{"formula": "tetragonal ordered Ta0.5Nb0.5", "sg": "P4/mmm", "xc": "r2SCAN+SOC", "computed energy gap [eV]": 0.0}
{"formula": "trigonal Ta3Mo2CN4", "sg": "P3m1", "xc": "PBEsol", "computed energy gap [eV]": 0.0}
{"formula": "trigonal NaLiZnSe2", "sg": "P3m1", "xc": "PBEsol", "computed energy gap [eV]": 1.1}
{"formula": "monoclinic AgTaO3 (silver tantalate)", "sg": "C2/m", "case": "at 6 GPa", "xc": "HSE06", "computed energy gap [eV]": 3.4}
{"formula": "triclinic In3Ga3N3PAs2", "sg": "P1", "xc": "r2SCAN-L", "computed energy gap [eV]": 0.0}
{"formula": "cubic Zn4GeSb3", "sg": "Pm-3m", "xc": "HSE06", "computed energy gap [eV]": 0.0}
{"formula": "hexagonal ZnPo (zinc polonide)", "sg": "P6_3mc", "xc": "HSE06", "computed energy gap [eV]": 0.4}
{"formula": "TlSe-type In0.5Ga0.5Se", "sg": "I4/mcm", "case": "+3.6% biaxial strain in the (001) plane, other dimensions held", "xc": "r2SCAN+rVV10", "remark": "doubtful: the gap is so narrow that the bands may be crossed or inverted", "computed energy gap [eV]": 0.1}
{"formula": "cubic RhCoAl2", "sg": "Fm-3m", "xc": "HSE06", "computed energy gap [eV]": 0.0}
{"formula": "Co3CuAl4", "sg": "P3m1", "xc": "HSE12", "computed energy gap [eV]": 0.0}
{"formula": "tetragonal HfNi2Si2", "sg": "I4/mmm", "case": "+1% uniaxial strain along [110], other dimensions held", "xc": "HSE06", "computed energy gap [eV]": 0.0}
{"formula": "rhombohedral Pb2CaB6O12", "sg": "R-3", "case": "-2.25% biaxial strain in the (0001) plane, other dimensions held", "xc": "HSE06", "computed energy gap [eV]": 5.5}
{"formula": "Heusler MnCo2Ge", "case": "-2% biaxial strain in the (111) plane", "xc": "HSE06", "computed energy gap [eV]": 0.0, "expt.": "unstrained MnCo2Ge (L21 Heusler, Fm-3m): band gap = 0 eV (metallic, no gap)"}
{"formula": "cubic Cs2CuIrI6", "sg": "Fm-3m", "xc": "revTPSS", "computed energy gap [eV]": 0.0}
{"formula": "LiCu2InTiSe4", "sg": "P-42m", "xc": "TPSS", "computed energy gap [eV]": 1.2}
{"formula": "Cd4Be3S6Se", "sg": "R3m", "xc": "PBEsol", "computed energy gap [eV]": 1.4}
{"formula": "trigonal Al5InP2As4", "sg": "P3m1", "case": "+2% uniaxial strain along [1-100]", "xc": "GW (G0W0@PBE)", "computed energy gap [eV]": 1.3}
{"formula": "tetragonal ScCoC", "sg": "P4_2/mmc", "case": "spins ferromagnetic", "xc": "LDA", "computed energy gap [eV]": 0.0}
{"formula": "orthorhombic CaCu3PdZn2", "sg": "Fmm2", "case": "-0.8% biaxial strain in the (001) plane", "xc": "vdW-DF", "computed energy gap [eV]": 0.0}
{"formula": "triclinic CH3F2NOS", "sg": "P-1", "case": "-2% biaxial strain in the (100) plane", "xc": "HSE06+D3", "computed energy gap [eV]": 7.0}
{"formula": "MnO3Cl", "sg": "Cmc21", "case": "at 2 GPa", "xc": "HISS", "computed energy gap [eV]": 3.5}
{"formula": "tetragonal ordered CsSrP0.5As0.5", "sg": "P4mm", "case": "-2.25% biaxial strain in the (001) plane, other dimensions held", "xc": "WC", "computed energy gap [eV]": 1.2}
{"formula": "trigonal CoAuAg4Sn6", "sg": "P-3m1", "case": "on the lattice of CoAuCu4Sn6", "xc": "r2SCAN", "computed energy gap [eV]": 0.0}
{"formula": "orthorhombic Zr4N4AtI3", "sg": "Amm2", "xc": "HSE06+D3(BJ)", "computed energy gap [eV]": 1.7}